Formula	Space group	Case	measured	Method	Result
CoAgCaF6	Pmmm, #47	-	-	r2SCAN+U	atomic volume 15.6 A^3/atom
Mn5Co2Al	P4/nmm	(100) surface	-	r2SCAN	surface energy σ 2.04 J/m^2
PdCu2O3	Cccm, #66	-	-	r2SCAN+U+rVV10	largest atomic magnetic moment 0.63 μ_B; μ_0M_s 0.00 T; energy change from FM to the most stable non-FM ordering -35 meV per magnetic atom
RuSrO5	P4/nmm, #129	-	-	r2SCAN	density ρ 4.12 g/cc; E_compound − E_competing phases 176 meV per atom; cohesion energy 4.56 eV per atom
LaPO4	I41/a	no spin	LaPO4 (P21/c): formation enthalpy = -1994 kJ/mol (powder, 298 K, oxide melt solution calorimetry)	r2SCAN+rVV10	heat of formation -3.30 eV per atom
In2SiO5	P2_1/c, #14	-	-	r2SCAN	heat of formation -2.27 eV per atom
Ag18K4Te11	Fm-3m, #225	-	-	r2SCAN+rVV10	magnetic moment per atom 0.00 μ_B/atom
Zr5Sc3Si3P5S32Cl2	P1, #1	-	-	r2SCAN+rVV10	density ρ 2.82 g/cc; E_compound − E_competing phases 29 meV per atom; cohesion energy 4.66 eV per atom
Zn2Hf3(001) surface	I4/mmm, #139	-	-	r2SCAN	surface energy σ 1.69 J/m^2
strontium zirconate	P6_3/mmc, #194	-	-	r2SCAN	magnetic moment per atom 0.00 μ_B/atom
NiMnTi2N4	P3m1	-	-	r2SCAN	magnetic moment per atom 0.25 μ_B/atom
Cr2W2O9	R-3c	-	-	HSE06	calculated E_gap 2.75 eV
Tc2SrK2O5F2	P2_1/m, #11	-	-	r2SCAN	density ρ 4.42 g/cc; E_compound − E_competing phases 63 meV per atom; cohesion energy 5.01 eV per atom
SnMn6Nb2Ti3	P-3m1, #164	j: 0.4, double counting: fixed, bands: r2scan, kelvin: 600	-	r2SCAN+DMFT at 600 K with J = 0.4 eV and a fixed double counting	proportion of states on the magnetic ions at the poorer edge of the DMFT band gap, defined as 0 if the gap is absent or set by a broad band 0.00 %
Ti4MoGe3	I4/mcm	-	-	PBEsol+DMFT at 600 K with a fixed double counting	proportion of states on the magnetic ions at the poorer edge of the DMFT band gap, defined as 0 if the gap is absent or set by a broad band 0.00 %
Al3CoO4F4	Pmm2, #25	-	-	r2SCAN+U+rVV10	modulus of rigidity 68 GPa; Young modulus 160 GPa
CdSrCs2I6	I4/m, #87	-	-	r2SCAN+rVV10	density ρ 4.53 g/cc; E_compound − E_competing phases 33 meV per atom; cohesion energy 2.86 eV per atom
Ba11Fe6O40As8	C2, #5	-	-	r2SCAN	density ρ 4.89 g/cc; E_compound − E_competing phases 76 meV per atom; cohesion energy 5.09 eV per atom
Ag2Pd5Si3	P-1, #2	-	-	r2SCAN	atomic volume 14.9 A^3/atom
SrIn2	P63/mmc	-	-	r2SCAN	atomic volume 29.8 A^3/atom
ZnZrTe3	Pc	-	-	r2SCAN+rVV10	density ρ 5.78 g/cc; E_compound − E_competing phases 40 meV per atom; cohesion energy 3.84 eV per atom; density of states at the Fermi energy 0.09 per eV per atom
MnTiTe2	Pnma	-	-	r2SCAN+rVV10	atomic volume 23.7 A^3/atom
Si2CO6	I4/m, #87	-	-	r2SCAN+rVV10	atomic volume 13.6 A^3/atom
calcium indate	Cmcm, #63	without spin polarization	-	r2SCAN	heat of formation -2.25 eV per atom